Mg2Cd6S3Se5 [Cm], -1% biaxial strain in the (001) plane; PBE; atomic volume: 27.4 Å³/atom
ZrCrN₂ [P4/mmm]; PW91; density of states N(E) averaged over approximately EF ± 0.2 eV: 0.348 states/eV per atom; Fermi velocity averaged over the Fermi surface: 5.832 10⁵ m/s; spin polarization around the Fermi energy: 15.45 %; maximum local spin moment: 2.579 μ_B
Pa₃Sb₄ [I-43d], -1% uniaxial strain along [110]; PBEsol; atomic volume: 26.1 Å³/atom
La₂Pd₂Pb [P4/mbm]; PET-MAD-S 1.6 (machine-learned potential); atomic volume: 25.7 Å³/atom [experiment: volume = 24.87 Å³/atom (diffraction)]
SnCSi₆ [R3m], +1% biaxial strain in the (0001) plane; r²SCAN (remark: doubtful); density of states N(E) averaged over approximately EF ± 0.2 eV: 0.056 states/eV per atom
CuAl [P4/mmm]; PBE (remark: without LO-TO splitting); top zone-centre optical mode: 245 cm⁻¹
SnPb3O4 [I4mm]; GW (G0W0 from PBE); calculated minimum direct band gap: 2.278 eV
Li3ScGa2S6, sheet; HSE06; ionization energy: 7.63 eV
anatase-type SnO2 [I41/amd]; GW (G0W0 from PBE); calculated E_gap: 3.12 eV [experiment: SnO2 (tetragonal): band gap = 3.6 eV (bulk value)]
hcp Y [P63/mmc]; PBE+SOC; density of states N(E) averaged over approximately EF ± 0.2 eV: 1.982 states/eV per atom; Fermi velocity averaged over the Fermi surface: 2.578 10⁵ m/s
Cs₄PtPdC₄ [P-3m1]; mBJ; harmonic average of the effective mass of holes over crystal directions: 0.541 m0
HfSn₃S₃Se₅ [Pm]; PBE+D3(BJ); atomic volume: 24.4 Å³/atom
ordered Sn₀.₂Si₀.₈C [I-4m2], +0.75% biaxial strain in the (001) plane; PBE; atomic volume: 11.6 Å³/atom
ScAlP₂ [P3m1]; PBE; bulk modulus: 69 GPa
ordered Sn₀.₅Si₀.₅Pb₂ [P3m1], at 1.5 GPa; optB88-vdW; density of states N(E) averaged over approximately EF ± 0.4 eV: 0.255 states/eV per atom
C [Fd-3m]; PBE; isotropic Poisson ratio (VRH): 0.074; theoretical Vickers hardness (Hv, empirical model): 78.07 GPa; aggregate compressional wave velocity VP: 17.93 km s⁻¹; polycrystalline shear wave velocity: 12.16 km s⁻¹; θD from elastic constants: 2210 K [experiment: Poisson's ratio = 0.07 (diamond, indenter), Vickers hardness = 7000 kgf/mm², or 68.65 GPa (diamond), longitudinal speed of sound = 18.3 km/s (diamond), transverse speed of sound = 12.8 km/s (diamond), Debye temperature = 2230 K (diamond, limit as T approaches 0 K)]
HfSnO₄ [P2/c]; PBEsol; atomic volume: 12.1 Å³/atom
WHfTe₄, freestanding sheet, +0.5% biaxial strain in its plane; HSEsol; work function Φ: 5.45 eV
AgCu₂Al [F-43m]; PET-OMAD-S (machine-learned potential); atomic volume: 13.4 Å³/atom
W3MoSe6Te2 [Pmm2], +2% uniaxial strain along [001]; PBE+D3(BJ); harmonic average of the effective mass of holes over crystal directions: 0.988 m0; ΔE vs. the undeformed cell: 4.135 meV atom⁻¹; uniaxial tensile stress (negative in compression): 3.166 GPa
Pd₃Fe [P4/mmm]; PBEsol (remark: not the ground state); density of states N(E) averaged over approximately EF ± 0.4 eV: 1.086 states/eV per atom; maximum local spin moment: 3.327 μ_B [experiment: Pd3Fe (ordered AuCu3 type, Pm-3m): ordered moment = 2.73 μB (for Fe)]
BaTiO2S [Pm]; HSE06; calculated minimum direct band gap: 2.814 eV
zinc-blende GaAs [F-43m], -1% biaxial strain in the (001) plane; r²SCAN; atomic volume: 22.5 Å³/atom [experiment: unstrained GaAs (F-43m): volume = 22.59 Å³/atom (diffraction)]
Bi₂Sb₂SeTe₅ [Pm]; PBEsol (remark: doubtful: it includes the strain energy of another functional's geometry); heat of formation: -0.16 eV atom⁻¹